Calculated properties

* Cs2MnF6 (Fm-3m, cubic): GGA-PBEsol magnetic moment per atom 0.33 μ_B/atom
* KBiO2 (R-3m, rhombohedral): RPBE V/N 18.9 A^3/atom [measured: KBiO2 (C2/c): volume = 18.92 Å³/atom (diffraction)]
* trigonal Cs3Sb2Br9 (P-3m1): WC (remark: without LO-TO splitting) highest optical phonon frequency at Γ 211 cm-1 [measured: highest zone-centre phonon = 210.9 cm⁻¹ (trigonal layered halide perovskite, powder, Raman scattering)]
* cubic PbTiO3 (Pm-3m, cubic): GW (G0W0 from PBE) computed minimum direct band gap 3.076 eV
* Heusler VMn2Al: r²SCAN (remark: doubtful) near-Fermi-level density of states (DOS, window half-width ≈ 0.4 eV) 0.598 states/eV per atom, largest atomic spin magnetic moment 2.879 μB [measured: ordered moment = 1.5 μB (for Mn, give or take 0.3, by neutron diffraction)]
* CuAu-ordered Ga2PAs (P-4m2, tetragonal), -2% biaxial strain in the (001) plane: GGA-PBE (remark: without LO-TO splitting) highest optical phonon frequency at Γ 350 cm-1
* NiCo2Al6 (P4/mmm), at 4 GPa: EAM (force field) V/N 16.3 A^3/atom
* ScInN2 (P4/nmm, tetragonal): GGA-PBE (remark: without LO-TO splitting) highest optical phonon frequency at Γ 571 cm-1
* BaCuTiO4 (I4mm, tetragonal), at 2 GPa: GGA-PBEsol V/N 12.3 A^3/atom
* α-GeTe, -1.6% biaxial strain in the (0001) plane: GGA-PBE (remark: without LO-TO splitting) highest optical phonon frequency at Γ 146 cm-1 [measured: unstrained GeTe (rhombohedral ferroelectric, R3m): highest zone-centre phonon = 127 cm⁻¹ (Raman scattering)]
* IrPtCu9Al (Imm2, orthorhombic), -1.5% biaxial strain in the (001) plane: MACE-MPA-0 (machine-learned potential) elastic strain energy 1.983 meV per atom, ⟨σ∥⟩ (tension positive) -1.787 GPa
* Nb4CN3 (Pm-3m, cubic): SevenNet-l3i5 (machine-learned potential) lowest zone-centre optic mode frequency (negative when imaginary) -49.47 cm-1
* SnSi5C6 (Cm, monoclinic), -3.6% biaxial strain in the (001) plane: r²SCAN computed Eg 2.11 eV
* Ta2S5 (Pbam, orthorhombic), at 3 GPa: GGA-PBEsol V/N 23.2 A^3/atom
* BaSnZr2O6 (Pmm2, orthorhombic), +1% biaxial strain in the (001) plane: PET-MAD-S 1.6 (machine-learned potential) V/N 14.9 A^3/atom
* SrTiO3 (Amm2, orthorhombic), +3% uniaxial strain along [001]: GGA-PBE elastic strain energy 5.043 meV per atom, tension-positive uniaxial stress 4.335 GPa
* monoclinic GaAlO3 (C2/m): LDA heat of formation -2.86 eV atom⁻¹
* In6AlGaS8 (Amm2), -1.2% biaxial strain in the (010) plane: r²SCAN unit cell dimension a 11.09 Å, cell length b 11.87 Å, lattice constant c 6.214 Å, density 4.231 g/cm3, mean nearest-neighbour distance 2.474 Å, shortest Ga–neighbor distance in the first coordination shell 2.285 Å
* Ni2InSb (Pmm2, orthorhombic), at 4 GPa: GGA-PBEsol (remark: doubtful) unit cell dimension a 3.494 Å, cell length b 3.481 Å
* TiSi5N8 (I-4): GGA-PBE (remark: doubtful) hole conductivity effective mass (directional harmonic mean) 1.606 m0
* NbTaN2 (P-6m2), -1.5% biaxial strain in the (0001) plane: GGA-PBE V/N 10.5 A^3/atom
* Cs2PtGe2 (P-3m1, trigonal): GGA-PBE computed minimum direct band gap 0.306 eV
* ZrTiCu2 (Amm2), +1.6% biaxial strain in the (100) plane, other dimensions held: GGA-PBEsol near-Fermi-level density of states (DOS, window half-width ≈ 0.2 eV) 1.191 states/eV per atom, average band velocity magnitude at EF 1.927 10⁵ m/s, elastic strain energy 5.738 meV per atom, ⟨σ∥⟩ (tension positive) 4.216 GPa
* Au3Cu3Sn2 (Pm, monoclinic): PET-OMat-S (machine-learned potential) V/N 17.4 A^3/atom
* GeHfO4 (Cmmm), -0.8% uniaxial strain along [001]: GGA-PBE unit cell dimension a 6.615 Å, cell length b 6.728 Å, lattice constant c 3.054 Å, density 7.701 g/cm3, mean nearest-neighbour distance 1.960 Å, shortest Hf–neighbor distance in the first coordination shell 2.062 Å
* Sc2InAl2N5 (I4/mmm, tetragonal), +2% uniaxial strain along [001], other dimensions held: r²SCAN computed Eg 1.22 eV
* Nb8AsP7 (C2, monoclinic): MACE-MPA-0 (machine-learned potential) Voigt–Reuss–Hill shear modulus 106.4 GPa, modulus of elasticity (Hill average) 271.3 GPa
* ZrSi3O8 (C2, monoclinic): GGA-PBEsol (remark: doubtful) unit cell dimension a 7.433 Å
* Sc2CO (R-3m), -0.8% biaxial strain in the (0001) plane: GGA-PBEsol V/N 11.6 A^3/atom
* Cr4Zr4Si7 (I4/mmm, tetragonal): GGA-PBE V/N 15.0 A^3/atom
* ZrSiO4 (P-421m, tetragonal): GGA-PBEsol V/N 10.2 A^3/atom [measured: ZrSiO4 (I41/amd): volume = 10.97 Å³/atom (diffraction)]
* Cs4HFBr2 (Cmmm, orthorhombic), on the lattice of Cs4HFI2: GGA-PBE mean nearest-neighbour distance 3.269 Å, Br-site bond length averaged over the 14 nearest neighbours 4.185 Å